Computed values

According to HSE, hexagonal Ba3BiN [P63/mmc, hexagonal] has a computed band gap E_g of 1.45 eV.

According to HSE, orthorhombic LuMn2O5 [Pbam, orthorhombic] has a computed band gap E_g of 2.83 eV.

According to HSE, calcite-type cadmium carbonate has a computed band gap E_g of 4.74 eV.

At the HSE06+D3 level, rhombohedral Sb2TeS2 [R-3m, rhombohedral] shows a computed band gap E_g of 1.14 eV.

At the HSE level, triclinic Hf3ZrO8 [P1, triclinic] shows a computed band gap E_g of 5.78 eV.

According to r²SCAN, CaGaAlSe4 [I-4] has a computed band gap E_g of 3.13 eV.

At the HSE level, monoclinic CuC3N3H5SBr [P21/c, monoclinic] shows a computed band gap E_g of 3.64 eV.

According to PBE0, Y3GaO6 [Cmc21] has a computed band gap E_g of 6.21 eV. Experimentally, it has a band gap of 5.49 eV (powder, UV-visible absorption).

At the HSE level, orthorhombic Gd(CN2)F [Cmcm, orthorhombic] shows a computed band gap E_g of 4.03 eV.

According to r²SCAN, hexagonal TcIr3 [P63/mmc, hexagonal] has a computed band gap E_g of 0.00 eV.

According to vdW-DF3-opt2, Ho2Zn [I4/mmm] (remark: 4f levels left out) has a computed band gap E_g of 0.00 eV.

According to HSE, tetragonal lanthanum fluoride selenide has a computed band gap E_g of 1.99 eV. When it is measured, the band gap is 2.2 eV.

According to DD-RSH-CAM with spin-orbit coupling, monoclinic zirconium phosphate sulfate [Pc, monoclinic] has a computed band gap E_g of 8.91 eV.

According to HSE06+D3, hexagonal strontium hydroxychloride [P63mc, hexagonal] has a computed band gap E_g of 6.73 eV.

According to r2SCAN+rVV10, Mg2Zn3SeS4 [I-4m2] has a computed band gap E_g of 2.95 eV.

At the r²SCAN level, Cu2ZrGa [Fm-3m] shows a computed band gap E_g of 0.00 eV.